We ran PBEsol on TiNbW₂Al₁₂ (Pmmm, No. 47) ([100] axis strained by +1.5%, remaining dimensions unchanged) and found that its calculated band gap is 0.00 eV.

We ran PBEsol on LaCoGe (P4/nmm, No. 129) ((001) in-plane biaxial strain of -0.75%) and found that its net magnetic moment is 0.12 μB/atom.

When SnPt₄S₇Se₃ (P3m1, No. 156) (external pressure of 1.5 GPa) is calculated with r2SCAN+D3(BJ), the volume is 19.2 Å³/atom.

When Be₂SbN₃ (Cmc2₁, No. 36) is calculated with HSE06+BSE, the refractive index at 589 nm with excitons is 2.475.

We ran HISS on C₁₆H₂Br₂F₁₀N₄ (P1̄, No. 2) (external pressure of 4 GPa) and found that its calculated band gap is 2.79 eV.

When Ta3WAs4 (Cc) is calculated with TM (remark: doubtful: it includes the strain energy of another functional's geometry), the formation energy is -0.44 eV/atom.

We ran r2SCAN+D3(BJ) on V2Zr3S3Se7 (P3m1) and found that its calculated band gap is 0.00 eV.

When β-Mn2V2O7 (C2/m) (-2.4% biaxial strain in the (001) plane) is calculated with GAM, the net magnetic moment is 0.91 μB/atom.

We ran r2SCAN on Cr4Ge2CN (P-3m1) (spins ferromagnetic) and found that its formation energy is -0.17 eV/atom.

We ran LDA on ordered MgSe₀.₅S₀.₅ (P4̄m2, No. 115) (remark: doubtful) and found that its hole mass (harmonic mean over directions) is 0.604 m_e.

When Mn₅Ir (Cmmm, No. 65) is calculated with PBEsol, the formation energy is -0.11 eV/atom.

When CdSnSSe (P6₃mc, No. 186) is calculated with MS0, the hole mass (harmonic mean over directions) is 0.626 m_e and the median energy of the optical transitions is 3.859 eV.

We ran r2SCAN on Nb₆MoMn (Fmmm, No. 69) and found that its density of states within about 0.4 eV of the Fermi level is 0.854 states/eV per atom.

When Fe2TlTe3 (Cmcm) (spins up-up-down-down) is calculated with LDA (VWN), the density of states within about 0.4 eV of the Fermi level is 0.796 states/eV per atom, the largest spin moment on one atom is 1.734 μB and the energy relative to the parallel start is -2.656 meV per Fe atom.

When Pd₆AgAuZn₄ (I4/mmm, No. 139) is calculated with PBEsol, the volume is 14.3 Å³/atom.

We ran HSE06 on Ti2Mo8AlNi (P-1) (at 3 GPa) and found that its density of states within about 0.4 eV of the Fermi level is 0.671 states/eV per atom.

When Ga₃AsSeS₂ (Cm, No. 8) is calculated with HSE06, the calculated smallest direct gap is 0.812 eV.

When RuCu2O2F4 (C2/m) is calculated with HSE06, the calculated band gap is 1.39 eV.

When Cl (Pbca, No. 61) (external pressure of 8 GPa) is calculated with HSE06+D3, the calculated band gap is 3.38 eV.

When KYHfTiO₆ (F4̄3m, No. 216) (external pressure of 8 GPa) is calculated with HSE06, the mean electron effective mass is 0.49 m_e.

We ran SCAN+rVV10 on Hf₅NbC₃ (P31m, No. 157) and found that its formation energy is -0.71 eV/atom.

We ran PBEsol on PbCO₃ (Pmmn, No. 59) and found that its formation energy is -1.38 eV/atom. Experimentally, PbCO3 (cerussite, Pnma) has a formation enthalpy of -700 kJ/mol (298 K).

We ran MACE-MPA-0 (machine-learned potential) on Rh3NiGa2 (P-3m1) and found that its formation energy is -0.50 eV/atom.

When Ta₄Pt₅Pd (P4/mmm, No. 123) ([100] axis strained by +4.5%, remaining dimensions unchanged) is calculated with MS-PBEl, the density of states within about 0.2 eV of the Fermi level is 0.732 states/eV per atom.

We ran PBEsol+D3(BJ) on InSeBr (P21/m) and found that its mean electron effective mass is 0.17 m_e.

When Ca3Ga2O6 (I4/mmm) (-1% uniaxial strain along [100]) is calculated with PBEsol, the onset of strong absorption (10 per μm) is 4.393 eV, the reflectance at 589 nm is 13.34 %, the refractive index at 589 nm is 2.151, the extinction coefficient at 589 nm is 0.000, the refractive index at 193 nm is 2.641 and the extinction coefficient at 193 nm is 0.818.

When C4H4GaI3N2 (P-1) (-2.4% biaxial strain in the (010) plane) is calculated with r2SCAN+D3(BJ), the longest distance from C to its first shell of neighbours is 1.083 Å.

We ran r2SCAN on ordered In₀.₃₇₅Ga₀.₅Al₀.₁₂₅As (Pm, No. 6) and found that its onset of strong absorption (10 per μm) is 2.229 eV, its reflectance at 589 nm is 34.46 %, its refractive index at 589 nm is 3.801, its refractive index at 193 nm is 1.248 and its extinction coefficient at 193 nm is 2.590.

When Au₇Ag₂ (P3̄1m, No. 162) is calculated with HSE06, the bulk modulus is 135 GPa.

We ran r2SCAN on La₃Ni₄Ga₂ (C2/m, No. 12) ((100) in-plane biaxial strain of -0.8%) and found that its volume is 19.4 Å³/atom. Measurements on unstrained La3Ni4Ga2 (C2/m) find a volume of 19.89 Å³/atom (diffraction).

We ran rev-vdW-DF2 on VBr₂I (Ama2, No. 40) (90° spiral spin structure) and found that its mean distance to the nearest neighbour is 2.579 Å.

We ran r2SCAN on Ca₂CrP₃ (P1̄, No. 2) ((001) in-plane biaxial strain of -1%) and found that its lattice constant a is 6.003 Å, its lattice constant b is 6.146 Å, its lattice constant c is 7.512 Å, its density is 3.084 g/cm³, its mean distance to the nearest neighbour is 2.412 Å and its shortest distance from Cr to its first shell of neighbours is 2.179 Å.